DFT results

With GGA-PBEsol, we obtain for WVNb₃C₅ [R3m] a calculated energy gap of 0.00 eV. Calculations on ScInGa2O6 [P3m1] (at 4 GPa) with GW (G0W0@PBE) yield a calculated energy gap of 3.55 eV. Calculations on ordered Hg₀.₅Mg₀.₅S [P3m1] with GGA-PBE yield a calculated energy gap of 0.76 eV. Calculations on ordered Sn₀.₅Ge₀.₅O₂ [Cmmm] (-1% isotropic strain within the (001) plane) with PBE0@PBE yield a calculated energy gap of 3.61 eV. With HSE06@PBE, we obtain for HfSnO₄ [I4₁/a] (keeping the SnGeO₄ lattice) a calculated energy gap of 5.40 eV. Calculations on MnAg₂GeSe₄ [I4̄2m] with GGA-PBE (remark: not the ground state) yield a calculated energy gap of 0.00 eV. Calculations on ordered KCdCl₁.₅I₁.₅ [P4̄m2] with GGA-PBE yield a calculated energy gap of 1.08 eV. Calculations on PbSnBr₄ [P2/m] with GW (G0W0@LDA) yield a calculated energy gap of 3.11 eV. With GFN1-xTB (tight binding), we obtain for a sheet of ordered MoS₀.₅Se₁.₅ (ΔL/L0 = +2% along the in-plane direction orthogonal to a shortest lattice vector, other dimensions clamped) a calculated energy gap of 1.13 eV. With GGA-PBE, we obtain for hexagonal close-packed zirconium (+1% axial strain in the [0001] direction) a calculated energy gap of 0.00 eV. In the lab, unstrained Zr (hexagonal, P63/mmc) shows a band gap of 0 eV (a metal, no gap). With GGA-PBEsol, we obtain for orthorhombic plumbous chloride a calculated energy gap of 3.75 eV. In experiments on it, the band gap is 4.86 eV (orthorhombic, 5 K, from n=1 and n=2 excitons, assumed hydrogenic, exciton series). With WC, we obtain for NbTaO₅ [I4mm] a calculated energy gap of 1.13 eV. Calculations on Al₂YN₃ [Cmc2₁] (+1% axial strain in the [010] direction) with HSE06@PBE yield a calculated energy gap of 3.65 eV. With TPSS, we obtain for Li₅PS₄Cl₂ [Amm2] (+1.5% [010] uniaxial strain, lateral dimensions fixed) a calculated energy gap of 3.03 eV. With GW (G0W0@PBEsol), we obtain for In2SeS [P-6m2] (-1.5% uniaxial strain along [11-20]) a calculated energy gap of 1.16 eV. With GGA-PBE, we obtain for NbSeS [P6̄m2] a calculated energy gap of 0.00 eV. Calculations on ordered In₀.₇₅Al₀.₂₅P₀.₇₅As₀.₂₅ [P3m1] (+1.5% [0001] uniaxial strain, lateral dimensions fixed) with HSE yield a calculated energy gap of 1.23 eV. With PW91, we obtain for LiAsO3 [R-3c] a calculated energy gap of 2.54 eV. Calculations on cubic barium zirconium oxide with GW (G0W0@PBE) yield a calculated energy gap of 4.57 eV. Experiment gives BaZrO3 (Pm-3m) a band gap of 4.74 eV (cubic perovskite, UV-visible transmittance). Calculations on aragonite-type lanthanum orthoborate (at 1.5 GPa) with HSE yield a calculated energy gap of 6.83 eV. Calculations on ordered Hf₀.₅Ti₀.₅Si₂ [C2/m] with DFT-LDA yield a calculated energy gap of 0.00 eV. With revPBE, we obtain for cadmium tin diarsenide [R3̄m] a calculated energy gap of 0.00 eV. Experiment gives CdSnAs2 (chalcopyrite, I-42d) a band gap of 0.26 eV (0 K). Calculations on PbGeAs₂ [R3m] (keeping the PbSnAs₂ lattice) with r2SCAN+rVV10 yield a calculated energy gap of 0.00 eV. With MS2, we obtain for gallium(III) antimonide a calculated energy gap of 0.37 eV. Experiment gives it a band gap of 0.72 eV (cubic, 300 K). Calculations on In₂RhMn [Fm3̄m] (at 3 GPa) with r²SCAN yield a calculated energy gap of 0.00 eV. With GGA-PBE, we obtain for titanium monosulphide [F4̄3m] a calculated energy gap of 0.00 eV. With GGA-PBE, we obtain for NiCeSi₂ [Cmcm] (-3% isotropic strain within the (001) plane) a calculated energy gap of 0.00 eV. In experiments on unstrained NiCeSi2 (Cmcm), the band gap is 0 eV (a metal, no gap). With r²SCAN, we obtain for tetragonal WSi2 [I4/mmm] (-0.5% biaxial strain in the (001) plane) a calculated energy gap of 0.00 eV. Experimentally, WSi2 (hexagonal, P6222) has a band gap of 0.4 eV (film, resistivity vs temperature). Calculations on PbCs₂Cl₃I₃ [R3m] with rSCAN yield a calculated energy gap of 0.00 eV. Calculations on HAlO₂ [Pmmn] with PBE0 yield a calculated energy gap of 7.61 eV. With r²SCAN, we obtain for Al₃Sc₂BN₆ [Cm] a calculated energy gap of 2.99 eV. Calculations on ordered Si₀.₅Ge₀.₅ [R3̄m] with GW (G0W0@PBE) yield a calculated energy gap of 0.91 eV. In experiments on Si0.5Ge0.5 (alloy, amorphous), the optical gap is 1.45 eV (film, hydrogenated a-Si,Ge:H, about 50 at.% Ge, glow discharge, Tauc plot).